First-principles data

| Compound | Symmetry | Case | Functional | Remark | Result | measured |
|---|---|---|---|---|---|---|
| O<sub>2</sub>Ti-II | - | - | DFT-PBE | - | lowest zone-center optical phonon frequency (negative if imaginary) 132.1 cm^-1; ε<sub>∞</sub> (isotropic average) 7.439; mean long-wavelength refractive index 2.728 | O2Ti (P42/mnm): electronic permittivity 6.34 (average over crystal directions); O2Ti (anatase, I41/amd): refractive index 2.55 (visible) |
| ordered NiGe<sub>0.5</sub>Si<sub>0.5</sub> | P2<sub>1</sub> | - | MACE-MPA-0 (machine-learned potential) | - | lowest zone-center optical phonon frequency (negative if imaginary) 112.9 cm^-1 | - |
| Al<sub>2</sub>BiLaO<sub>6</sub> | Fm-3m | - | DFT-PBEsol | - | lowest zone-center optical phonon frequency (negative if imaginary) -194.5 cm^-1 | - |
| rock-salt ClLi | - | -2% (110) biaxial strain | PET-OMAD-S (machine-learned potential) | - | lowest zone-center optical phonon frequency (negative if imaginary) 200.2 cm^-1 | - |
| N<sub>8</sub>Si<sub>3</sub>Zr<sub>3</sub> | Imm2 | - | DFT-PBE | - | lowest zone-center optical phonon frequency (negative if imaginary) -76.79 cm^-1; ε<sub>∞</sub> (isotropic average) 7.848 | - |
| CaLiP | P-62m | +2% biaxial (0001) strain at constant perpendicular cell length | DFT-PBEsol | - | lowest zone-center optical phonon frequency (negative if imaginary) 143.2 cm^-1; ε<sub>∞</sub> (isotropic average) 8.445; mean long-wavelength refractive index 2.906 | - |
| AlGaN<sub>3</sub>Y | Imm2 | - | PET-OMat-S (machine-learned potential) | - | lowest zone-center optical phonon frequency (negative if imaginary) -228.3 cm^-1 | - |
| Y4InN5 | R-3m | - | PET-OMat-S (machine-learned potential) | - | lowest zone-center optical phonon frequency (negative if imaginary) 75.54 cm^-1 | - |
| MgO<sub>3</sub>Si | R32 | - | WC | - | lowest zone-center optical phonon frequency (negative if imaginary) 204.1 cm^-1 | - |
| N<sub>2</sub>SnZn | P3m1 | - | PET-OMat-S (machine-learned potential) | - | lowest zone-center optical phonon frequency (negative if imaginary) 95.11 cm^-1 | - |
| CsLiTe2 | P63/mmc | at 1.5 GPa | SevenNet-0+D3(BJ) (machine-learned potential) | doubtful: it relaxed to a cell whose proportions differ from the given one's by over 8% | lowest zone-center optical phonon frequency (negative if imaginary) 13.26 cm^-1 | - |
| ordered CdSe<sub>0.5</sub>Te<sub>0.5</sub> | P3m1 | - | DFT-PBEsol | - | lowest zone-center optical phonon frequency (negative if imaginary) 29.02 cm^-1 | - |
| CuPt-type In<sub>0.5</sub>Al<sub>0.5</sub>P | - | 1 GPa | DFT-PBEsol | - | lowest zone-center optical phonon frequency (negative if imaginary) 73.49 cm^-1 | - |
| GeMgN<sub>2</sub> | R-3m | uniaxial strain ε = -0.8% along [0001] | DFT-PBE | - | lowest zone-center optical phonon frequency (negative if imaginary) 206.7 cm^-1; ε<sub>∞</sub> (isotropic average) 6.351; mean long-wavelength refractive index 2.520; optical birefringence (extraordinary minus ordinary) -0.230 | - |
| C<sub>5</sub>Hf<sub>6</sub> | C2/m | - | PET-OMat-S (machine-learned potential) | - | lowest zone-center optical phonon frequency (negative if imaginary) 135.0 cm^-1 | - |
| Cd3ZnS3Se | R3m | +1.6% biaxial strain in the (10-10) plane | DFT-PBEsol | - | lowest zone-center optical phonon frequency (negative if imaginary) 50.83 cm^-1 | - |
| β-O<sub>2</sub>Pt | Pnnm | +2.4% biaxial (001) strain at constant perpendicular cell length | DFT (r2SCAN) | - | lowest zone-center optical phonon frequency (negative if imaginary) 166.6 cm^-1 | - |
| CoHf<sub>6</sub>Ni<sub>3</sub>Si<sub>6</sub> | Cm | - | PET-OMat-S (machine-learned potential) | - | lowest zone-center optical phonon frequency (negative if imaginary) 68.65 cm^-1 | - |
| TiS2 | P-3m1 | - | optB88-vdW | - | lowest zone-center optical phonon frequency (negative if imaginary) 127.6 cm^-1 | - |
| HfS<sub>6</sub>SnZr | P3m1 | - | SevenNet-0 (machine-learned potential) | - | lowest zone-center optical phonon frequency (negative if imaginary) 46.71 cm^-1 | - |
| rhombohedral Sb | - | - | DFT-PBEsol | - | lowest zone-center optical phonon frequency (negative if imaginary) 92.64 cm^-1 | - |
| rhombohedral Sb<sub>2</sub>Se<sub>3</sub> | R-3m | - | optB88-vdW | - | lowest zone-center optical phonon frequency (negative if imaginary) 50.49 cm^-1 | - |
| βII-Li<sub>3</sub>O<sub>4</sub>V | - | -0.75% (001) biaxial strain | DFT-PBEsol | - | lowest zone-center optical phonon frequency (negative if imaginary) 139.4 cm^-1; ε<sub>∞</sub> (isotropic average) 3.257; mean long-wavelength refractive index 1.805 | - |
| AlAs<sub>3</sub>In<sub>2</sub> | I-4m2 | - | DFT (r2SCAN) | - | lowest zone-center optical phonon frequency (negative if imaginary) 55.14 cm^-1 | - |